DFT results

Compound; Space group; System; measured; Theory; Remark; Calculated lowest direct bandgap [eV]
MgHgSeTe; P3m1, trigonal; -; -; GGA-PBEsol; -; 0.166
zinc-blende boron nitride; -; +3% axial strain along [111] at fixed cross-section; BN (hexagonal layered, P63/mmc): smallest direct gap = 6.36 eV (film, 300 K, photocurrent excitation spectroscopy); GGA-PBEsol; -; 7.892
cubic BaZrO3; Pm-3m; -2.25% biaxial strain in the (001) plane, other dimensions held; unstrained BaZrO3 (cubic perovskite, Pm-3m): smallest direct gap = 5.3 eV (Gamma-Gamma); GW (G0W0 from PBEsol); -; 4.949
AgLi3H8N4; I-4, tetragonal; +3% (001) biaxial strain; -; AM05; -; 2.041
ordered SnS0.5Se1.5; P3m1, trigonal; under 6 GPa; -; r2SCAN+rVV10; -; 0.736
ordered Ga0.5Al0.5Sb; P3m1, trigonal; -; -; WC; doubtful: the gap is so narrow that the bands may be crossed or inverted; 0.117
Ba2SrZrTi2O9; Cmmm, orthorhombic; -; -; vdW-DF; -; 2.143
HfZr2O6; C2, monoclinic; -; -; B3LYP; -; 6.380
InGa2AlAs4; P-4m2; -1.2% uniaxial strain along [100]; -; HSE06@PBE; -; 1.138
AgAuBr2; P3m1; -; -; LDA; doubtful: the gap is so narrow that the bands may be crossed or inverted; 0.135
Ga4TeSe2S; P3m1, trigonal; uniaxial strain ε = -1% along [11-20]; -; PBE+D3(BJ); -; 0.290
BaSrZr2O6; P4/mmm, tetragonal; -; -; HSE06@PBE; -; 5.457